When CuSiO3 (Pmma) (+1% biaxial strain in the (001) plane) is calculated with r2SCAN+rVV10 (remark: not the ground state), the largest spin moment on one atom is 0.697 μB.

When beta-Co2P2O7 is calculated with SCAN+rVV10, the largest spin moment on one atom is 2.745 μB.

When AlCoIrTi (F-43m) (on the lattice of HfIrCoAl) is calculated with DFT (LDA) (remark: doubtful: the smearing may have much effect on the result), the largest spin moment on one atom is 0.766 μB.

We ran DFT-HSE06 on monoclinic Gd2O3 (C2/m) and found that its largest spin moment on one atom is 6.931 μB.

When CoTi2Si (F-43m) (on the lattice of Ti2CoGa) is calculated with HSEsol (remark: doubtful), the largest spin moment on one atom is 1.727 μB.

When VSeBr (P21/m) (at 6 GPa) is calculated with r2SCAN+D3(BJ)+SOC, the largest spin moment on one atom is 1.992 μB and the largest orbital moment on one atom, in size is 0.015 μB.

When AgNi2AlO4 (I-42m) (+1.2% biaxial strain in the (110) plane) is calculated with r2SCAN+rVV10, the largest spin moment on one atom is 1.624 μB, the energy relative to the unstrained cell is -43.95 meV/atom and the mean in-plane stress, positive in tension is -3.740 GPa.

We ran HISS on Na2V2Br5Cl (Amm2) (remark: not the ground state) and found that its largest spin moment on one atom is 2.664 μB.

We ran r2SCAN+rVV10 on Ge2MnSe4 (R-3m) (at 1 GPa) and found that its largest spin moment on one atom is 3.924 μB.

When V2Sc2O7 (C2/m) is calculated with DFT-HSE06, the largest spin moment on one atom is 0.872 μB.

When RhLi3O4 (Cmmm) is calculated with DFT-HSE06, the largest spin moment on one atom is 0.986 μB.

We ran mTASK on Li2CrOCl5 (Cm) and found that its largest spin moment on one atom is 1.674 μB.

When orthorhombic ScGdO3 is calculated with TASK, the largest spin moment on one atom is 6.751 μB.

We ran SCAN on SnMnLi2Se4 (I-4) (+3% biaxial strain in the (001) plane, other dimensions held) and found that its largest spin moment on one atom is 4.416 μB.

We ran DFT-r2SCAN on Mn4BeSe2Te3 (Cm) (remark: not the ground state) and found that its largest spin moment on one atom is 4.574 μB.

When CuMgF4 (P2_1/c) is calculated with MVS, the largest spin moment on one atom is 0.807 μB.

We ran DFT-PBEsol on MnFr2I2Cl4 (I4/mmm) and found that its largest spin moment on one atom is 2.907 μB.

We ran DFT-HSE06 on PtIrCaO6 (P312) and found that its largest spin moment on one atom is 1.286 μB.

When OsRbF6 (R-3m) is calculated with DFT-HSE06 (remark: doubtful), the largest spin moment on one atom is 1.726 μB and the hole mass (harmonic mean over directions) is 6.547 m_e.

We ran WC on VFeSb (P63/mmc) (-3% uniaxial strain along [1-100]) (remark: doubtful) and found that its largest spin moment on one atom is 0.000 μB and its spin polarisation near the Fermi level is 9.95 %.

We ran DFT-HSE06 on MoCoN2 (P6_3/mmc) (on the lattice of CdMoN2) and found that its largest spin moment on one atom is 2.683 μB.

When VGdO4 (P4/nbm) is calculated with r2SCANh, the largest spin moment on one atom is 6.961 μB.

We ran vdW-DF-C09 on CuNiGe3O8 (Cm) and found that its largest spin moment on one atom is 1.535 μB.

When NiPdF6 (R-3) (+1.5% shear strain between [0001] and [11-20]) is calculated with DFT-HSE06, the largest spin moment on one atom is 1.793 μB, the energy relative to the unstrained cell is 0.440 meV/atom and the shear stress is 0.772 GPa.

When Cr4MnNiSe8 (F-43m) is calculated with DFT-HSE06 (remark: doubtful), the largest spin moment on one atom is 4.390 μB.

When Sr2MnSnO6 (I4/m) (+1.2% biaxial strain in the (001) plane) is calculated with DFT-HSE06, the largest spin moment on one atom is 2.736 μB, the energy relative to the unstrained cell is 3.395 meV/atom and the mean in-plane stress, positive in tension is 3.736 GPa.

When MnBa2O2Cl2 (I4/mmm) is calculated with r2SCAN+rVV10 (remark: not the ground state), the largest spin moment on one atom is 4.294 μB.

We ran r2SCAN+rVV10 on MnRb2I4 (I4/mmm) (-2.25% biaxial strain in the (001) plane) and found that its largest spin moment on one atom is 4.557 μB.

When EuPo (Fm-3m) is calculated with PBEsol+U, the largest spin moment on one atom is 6.747 μB.

When Li3CoO4 (Cmmm) (on the lattice of Li3IrO4) is calculated with DFT-PBEsol, the largest spin moment on one atom is 1.205 μB.

We ran HSE12s on wolframite-type MoNiO4 (P2/c) (+2% biaxial strain in the (010) plane, other dimensions held) (remark: not the ground state) and found that its largest spin moment on one atom is 1.818 μB, its energy relative to the unstrained cell is 10.25 meV/atom and its mean in-plane stress, positive in tension is 7.433 GPa. When unstrained MoNiO4 (C2/m) is measured, the ordered moment is 1.45 μB (for Ni, 1.5 K, neutron powder diffraction).

We ran DFT-PBEsol on Ga2MnSe4 (I-4) and found that its largest spin moment on one atom is 4.185 μB. In experiments on Ga2MnSe4 (I-4), the ordered moment is 4.8 μB (for Mn, neutron powder diffraction at 4.2 and 3 K).